Compound; Symmetry; System; Functional; Result; experimental value
triclinic Y(NH2)3; P-1, triclinic; -; r2SCAN+D3; magnetic moment per atom 0.00 μB per atom; -
cubic Y3Th12P16; Im-3m, cubic; -; r²SCAN; "minimum plasma energy over polarizations 3.73 eV; solar absorptance of a flat surface 60 %; plasmonic FOM (−Re ε/Im ε) at 633 nm 0.00; optical reflectivity at a wavelength of 633 nm 28 %; T_vis (daylight, 10 nm thick film) 51 %; polarization contrast in reflectance at 633 nm 0 points"; -
CsSrAs; P4/nmm; element: Sr; r²SCAN; lowest r2SCAN phonon frequency among zone-center optical and cell-doubling modes 12 cm-1; -
rhombohedral LaNiO3; -; -; PBEsol; V/N 10.9 Å3/atom; volume 11.25 Å³/atom (diffraction)